PBEsol gives Hg2MgSe2Te (Immm, orthorhombic) a volume of 24 Å³/atom.

PBEsol gives CsRbAl2BrCl5 (Imm2, orthorhombic) a volume of 28 Å³/atom.

PBE+U gives Li3Cr2SbO6 (C2/m, monoclinic) a volume of 11 Å³/atom.

PBE predicts that Mg2CdIn2SiO8 (Cm, monoclinic) (+0.8% (001) biaxial strain) has a volume of 12 Å³/atom.

GFN1-xTB (tight binding) predicts that W2S3Se (Pmn2_1, orthorhombic) has a volume of 17 Å³/atom.

GFN1-xTB (tight binding) gives CoNi3Si8 (C2/m) a volume of 15 Å³/atom.

PBEsol predicts that the hafnium titanium iridium silicide HfTiIr2Si4 (Pm, monoclinic) (+1% (001) biaxial strain) has a volume of 15 Å³/atom.

SevenNet-0 (machine-learned potential) predicts that the tin silicide SnSi9 (I-4, tetragonal) has a volume of 21 Å³/atom.

MACE-MPA-0 (machine-learned potential) predicts that Ni8Ge3Si (Imm2, orthorhombic) (pressurized to 12 GPa) has a volume of 11 Å³/atom.

PBEsol predicts that zincblende aluminum monophosphide (F-43m, cubic) (+2% (111) biaxial strain) has a volume of 21 Å³/atom.

MEAM (force field) predicts that FeCo7 intermetallic (P-6m2, hexagonal) (+1.6% (0001) biaxial strain) has a volume of 11 Å³/atom.

PBE+D3(BJ) gives Tl2SbBi (P4/mmm, tetragonal) (pressurized to 6 GPa) a volume of 27 Å³/atom.

PBE gives ZrTiGeSi3 (C2, monoclinic) (-3% (001) biaxial strain) a volume of 15 Å³/atom.

PET-OMat-S (machine-learned potential) gives Ru3Ga intermetallic (P6_3/mmc, hexagonal) a volume of 14 Å³/atom.

PBE predicts that the magnesium zinc oxide MgZnO2 (R-3m, rhombohedral) (uniaxial [0001] strain of +2.4%) has a volume of 10 Å³/atom.

PET-OMat-S (machine-learned potential) gives the gold aluminum lead oxide Au2AlPbO4 (P-6m2, hexagonal) (+2% (0001) biaxial strain) a volume of 15 Å³/atom.

PBEsol gives Ba2Mn3As2O2 (I-4m2, tetragonal) (uniaxial [110] strain of -3%) a volume of 18 Å³/atom.

PET-MAD-S 1.6 (machine-learned potential) predicts that HfSi5N8 (I-4) has a volume of 10 Å³/atom.

PBE+D3(BJ) predicts that Hf2SSe3 (P-3m1) (P-3m1 order with 12% unlike pairs) has a volume of 24 Å³/atom.

PET-MAD-S 1.6 (machine-learned potential) gives TaNb3C4 (C2/m) a volume of 11 Å³/atom.

MACE-MPA-0 (machine-learned potential) gives the nickel aluminum boride NiAl2B6 (R-3m, rhombohedral) a volume of 8 Å³/atom.

PBE predicts that the tin sulfide Sn3S2 (P2_1/m, monoclinic) has a volume of 27 Å³/atom.

AM05 predicts that fluorite-type barium dichloride has a volume of 33 Å³/atom. When it is measured, the volume is 32.95 Å³/atom (diffraction).

revPBE gives metallic silver a volume of 18 Å³/atom. When it is measured, the volume is 17.05 Å³/atom (293 K, diffraction).